1. PrGeSi (space group I4_1md, no. 109): DFT (r2SCAN) bulk modulus 75 GPa
2. Ta6Mo5Co (space group Immm, no. 71): DFT (r2SCAN) bulk modulus 232 GPa
3. Nd3Ni2Ge2 (space group Pbcm): DFT (r2SCAN) bulk modulus 86 GPa
4. Ba3MgO (space group Pm-3m, no. 221): DFT (r2SCAN) bulk modulus 28 GPa
5. dolomite-type barium titanium borate: DFT (r2SCAN) bulk modulus 106 GPa
6. olivine-type Ca2SiSe4: DFT (r2SCAN) bulk modulus 38 GPa
7. Ta2Mo2C3 (space group C2/m, no. 12): DFT (r2SCAN) bulk modulus 248 GPa
8. SrAuGa (space group Imm2, no. 44): DFT (r2SCAN) bulk modulus 53 GPa
9. V4Co2N (space group Fd-3m): DFT (r2SCAN) bulk modulus 240 GPa
10. Ca5Si2N6 (space group C2/c, no. 15): DFT (r2SCAN) bulk modulus 105 GPa
11. Ni2AlP (space group P2_1/c, no. 14): DFT (PBEsol) bulk modulus 166 GPa
12. cubic Laves phase LuIr2: DFT (r2SCAN) bulk modulus 226 GPa
13. La3TlO (space group Pm-3m, no. 221): DFT (r2SCAN) bulk modulus 71 GPa
14. fluorite europium(II) fluoride: DFT (r2SCAN) bulk modulus 77 GPa; vs measured: bulk modulus = 64.4 GPa (fluorite, 300 K, adiabatic, ultrasonic pulse)
15. SrNiGe (space group Pnma, no. 62): DFT (r2SCAN) bulk modulus 52 GPa
16. Co2CuGe2 (space group Pmma, no. 51): DFT (r2SCAN) bulk modulus 175 GPa
17. orthorhombic beryllium silicon nitride (space group Pna2_1, no. 33): DFT (r2SCAN) bulk modulus 236 GPa
18. K3LaTe2O9 (space group P6_3/mmc, no. 194): DFT (r2SCAN) bulk modulus 90 GPa
19. CaAuGa (space group Pnma, no. 62): DFT (r2SCAN) bulk modulus 72 GPa
20. VW (space group Cmmm, no. 65): DFT (r2SCAN) bulk modulus 256 GPa
21. Rb6KO (space group C2/c, no. 15): DFT (r2SCAN) bulk modulus 4 GPa
22. tricalcium aluminate (Ca3Al2O6) (space group R-3c, no. 167): DFT (r2SCAN) bulk modulus 114 GPa
23. Sr5Bi3N (space group P63/mcm): r2SCAN+rVV10 bulk modulus 38 GPa
24. LaHfRh (space group P4/nmm, no. 129): r2SCAN+rVV10 bulk modulus 94 GPa
25. Cu5O2(AsO4)2 (space group P-1, no. 2): r2SCAN+U bulk modulus 92 GPa
26. AgAuSe2 (space group P21/c): DFT (r2SCAN) bulk modulus 44 GPa
27. stetindite (cerium(IV) silicate): DFT (r2SCAN) bulk modulus 168 GPa; vs measured: bulk modulus = 171 GPa (zircon, powder, 300 K, high-pressure synchrotron XRD)
28. Ti7Ni6 (space group R-3m): DFT (r2SCAN) bulk modulus 164 GPa
29. Pt3Se2 (space group R32): DFT (r2SCAN) bulk modulus 131 GPa
30. scandium sulfate (Sc2(SO4)3) (space group R-3, no. 148): DFT (r2SCAN) bulk modulus 33 GPa
31. Y2Se2S (space group Immm, no. 71): DFT (r2SCAN) bulk modulus 49 GPa
32. Hf2ZrN4 (space group Pnma, no. 62): r2SCAN+rVV10 bulk modulus 221 GPa